Task: estimate the DFT (PBEsol) result for a (0001)-cut slab of Si3N4 (approximately 7 Å thick, with Sb on the outermost N sites).
Answer: calculated smallest direct gap 1.506 eV

Task: estimate the DFT (PBEsol) result for PtNiGe2 (space group P21/m).
Answer: lattice constant a 5.438 Å, lattice constant b 3.606 Å, lattice constant c 5.996 Å, density 11.27 g/cm³, mean distance to the nearest neighbour 2.390 Å and β of the conventional cell 90.11 °

Q: What does DFT (LDA) give for the (010) facet of ZrTiO4 (space group Pc) (14.9 Å slab)?
A: The ionization energy is 7.49 eV.

Q: What does PBE+D3(BJ) give for W3MoSe3Te5 (space group Pm)?
A: The lattice constant a is 6.170 Å, the lattice constant b is 3.387 Å and the lattice constant c is 13.30 Å.

Q: What does DFT (PBEsol) give for the (11-20) facet of Pb3S2Se (space group P-3m1) (6.3 Å slab)?
A: The mean distance to the nearest neighbour is 2.871 Å, the distance between the film's outermost nuclei is 4.203 Å and the shortest distance between two atoms is 2.844 Å.

Task: estimate the DFT (PBEsol) result for Cd(Pd) (site 1 of 3) in ZrAl3-type MgPd3 (dopant: Cd, 16.7%).
Answer: density of states within about 0.4 eV of the Fermi level 0.329 states/eV per atom

Q: What does MACE-MPA-0 (machine-learned potential) give for Mg6CoNi2 (space group P2)?
A: The shear modulus (Hill average) is 25.16 GPa, the Young's modulus (Hill average) is 66.40 GPa, the highest zone-centre vibration of the computed cell is 270.1 cm⁻¹ and the energy of mixing from Mg2Ni and Mg2Co in the P6222 structure is 9.800 meV/atom.

Q: What does HSEsol give for neutral V(Nb) in Li2TaNbO6 (space group R3) (cell size N_atoms = 40)?
A: The calculated widest gap near the Fermi level is 1.616 eV, the calculated gap between filled and empty levels is 0.000 eV, the net spin moment of the cell is 5 μB and the largest spin moment on one atom is 0.932 μB.

Task: estimate the PET-OMAD-S (machine-learned potential) result for CuZnS2 (space group P-4m2).
Answer: energy of formation -0.47 eV/atom

Task: estimate the PW91 result for gamma-MoC (space group P-6m2).
Answer: density of states within about 0.4 eV of the Fermi level 0.229 states/eV per atom

Task: estimate the r2SCAN+rVV10 result for the (100) surface of LaPd2Sb2 (space group P4/nmm) (7.0 Å film).
Answer: calculated band gap 0.00 eV
When bulk LaPd2Sb2 (CaBe2Ge2 type, P4/nmm) is measured, the band gap is 0 eV (a metal, no gap).

Q: What does WC give for the (001) facet of Li4NH (space group I4_1/a) (12.3 Å slab)?
A: The electron affinity is 1.32 eV.

Q: What does rev-vdW-DF2 give for Au?
A: The volume is 17.5 Å³/atom.
Experiment gives it a volume of 16.96 Å³/atom (diffraction).

Q: What does DFT (PBEsol) give for the (101) facet of D0c Pt3Al (6.7 Å slab)?
A: The surface energy is 1.95 J/m2.

Task: estimate the DFT (PBEsol) result for PbCdTeSO6 (space group Pm).
Answer: energy of formation -1.20 eV/atom

Q: What does HSE06@PBE give for a 2D form of Hf2ZrS4Te2?
A: The ionization energy is 6.02 eV.